Simulation summary

Compound  Space group  System  Theory  Remark  Result  measured
SrAg₅In  I4̄m2  -  SevenNet-l3i5 (machine-learned potential)  without LO-TO splitting  highest-frequency Γ mode without LO–TO splitting 165 cm^-1  -
MgTiCuPt  F-43m  -  r2SCAN+SOC  -  cell volume per atom 15.0 Å^3/atom  -
BaAl₂SiSe₆  P1  -  HSE06 hybrid DFT  -  lattice constant a 6.470 Å; b-axis lattice constant 6.570 Å; c-axis length 6.736 Å; density 4.271 g/cc; average distance from each atom to its closest neighbor 2.429 Å; minimum distance from Ba to its nearest neighbors 3.470 Å  -
BiTeBr  P6₃mc  -  r2SCAN+D3(BJ)  -  density 6.543 g/cc; average distance from each atom to its closest neighbor 3.049 Å; lattice constant a 4.287 Å; c-axis length 13.28 Å; mean bond length between the Te site and its 3 nearest neighbours 3.023 Å  BiTeBr (P3m1): density 6.65 g/cm³ (experimental density)
CaPdPtGa₂  I4̄m2  -  DFT-LDA  -  E_form -0.81 eV/atom  -
Zr₂GaS₄  P2/m  -  GGA-PBEsol  -  bulk resistivity at room temperature 90.4 micro-ohm cm  -
face-centered tetragonal In  -  uniaxially strained by +2% along [001]  GGA-PBEsol  doubtful: the k-mesh, or the interpolation on it, may be too coarse  E(ε) − E(0) 0.462 meV atom⁻¹; σ (uniaxial, tension positive) 0.243 GPa  -
Al₃SiCN₃  Pm  -  HSE06 hybrid DFT  -  calculated lowest direct bandgap 5.053 eV  -
TaZrV₂N₄  Pmm2  -  r2SCAN+SOC  -  N(E) within ~0.2 eV of EF 0.528 states/eV per atom  -
Ca2LaNbO6  R3  at 8 GPa  r2SCAN meta-GGA  -  lattice constant a 5.699 Å; c-axis length 14.44 Å; density 5.002 g/cc; average distance from each atom to its closest neighbor 2.072 Å; minimum distance from O to its nearest neighbors 1.941 Å; distance from O to its farthest first-shell neighbor 2.350 Å  -
KrCl₂  P4₂/mnm  -  HSE06 hybrid DFT  -  calculated lowest direct bandgap 4.593 eV  -
CdZn₄S₂Te₃  Cm  -  r2SCAN+rVV10  -  calculated energy band gap 1.45 eV  -
ScAlO3  P21/m  +3% biaxial strain in the (100) plane  DFT-LDA  -  E(ε) − E(0) 15.61 meV atom⁻¹; ⟨σ∥⟩ (tension positive) 7.173 GPa  -
YZnAsO  P4/nmm  -  DD-PBE0  -  calculated lowest direct bandgap 1.788 eV  band gap 1.9 eV (optical)
YNbO₄  Cmc2₁  -  r2SCAN meta-GGA  -  CBM effective mass 1.50 m0  -
RbMgTlF₄  I4mm  (001) biaxial strain, ε = -1.2%  HSE06 hybrid DFT  -  calculated lowest direct bandgap 5.258 eV  -
alpha-Ga₂O₃  -  -  r2SCAN meta-GGA  -  calculated energy band gap 3.46 eV  band gap 5.1 eV (α, corundum)
BaPtAlSn₂  Imm2  in the BaPtInSn₂ lattice  DFT-LDA  -  N(E) within ~0.2 eV of EF 0.420 states/eV per atom  -
Ba2AlTaO6  Fm-3m  -  r2SCAN+D3(BJ)-ATM  -  CBM effective mass 0.92 m0  -
CaFe2O4-type SrIn₂O₄  -  under uniaxial strain of +2.4% in the [001] direction, other dimensions fixed  PET-MAD-S 1.6+D3(BJ) (machine-learned potential)  -  E(ε) − E(0) 5.604 meV atom⁻¹; σ (uniaxial, tension positive) 5.569 GPa  -
KMg₄SbBi₂  P4/mmm  uniaxially strained by +2.4% along [001]  PET-OMAD-S (machine-learned potential)  without LO-TO splitting  highest-frequency Γ mode without LO–TO splitting 256 cm^-1  -
CsCP  R3m  -  DFT-LDA  -  Debye temperature from elastic constants 95.16 K; directionally averaged hole effective mass (harmonic mean) 1.380 m0  -
TiNiCo₅  P4/mmm  -  GGA-PBEsol  -  second-order elastic constant C13 171.2 GPa; second-order elastic constant C33 203.2 GPa; second-order elastic constant C44 89.00 GPa; maximum local spin moment 1.545 μ_B; Poisson's ratio from the Hill-averaged bulk and shear moduli 0.382  -
CsClF₆  R3̄m  -  PET-MAD-S 1.6+D3(BJ) (machine-learned potential)  -  G_VRH 5.69 GPa; Young's modulus (Voigt–Reuss–Hill average) 15.29 GPa; second-order elastic constant C11 25.50 GPa; second-order elastic constant C12 9.52 GPa; second-order elastic constant C13 13.17 GPa; second-order elastic constant C33 23.53 GPa  -
Mg₂Zn₅STe₆  R3m  -  GGA-PBEsol  -  E_form -0.53 eV/atom  -
MnRh2Al3  P4/mmm  +1.5% biaxial strain in the (001) plane  GGA-PBEsol  -  N(E) within ~0.2 eV of EF 0.473 states/eV per atom; electron spin polarization in an energy window around EF -65.01 %; maximum local spin moment 1.668 μ_B; E(ε) − E(0) 5.781 meV atom⁻¹; ⟨σ∥⟩ (tension positive) 4.482 GPa  -
Si₃C  P3̄m1  uniaxially strained by +2% along [112̄0]  MEAM (force field)  without LO-TO splitting  highest-frequency Γ mode without LO–TO splitting 805 cm^-1  -
Ca4Sc6O13  I-43m  -  GGA-PBEsol  -  K0 77 GPa  -
Mo₂NbSi₂  P4/mbm  -  GGA-PBEsol  -  E_form -0.42 eV/atom  -
LaYMn₂Co₂P₄  C222  -  GGA-PBEsol  -  E_form -1.08 eV/atom  -
AuGeSb  P2₁3  -  OFR2  -  cell volume per atom 21.7 Å^3/atom  -
HfNbAsP  P-6m2  -  PBEsol+DMFT  -  largest paramagnetic-state d-shell local moment at long times 0.133 μ_B; largest instantaneous d-shell magnetic moment 1.740 μ_B; quasiparticle mass enhancement 1.076  -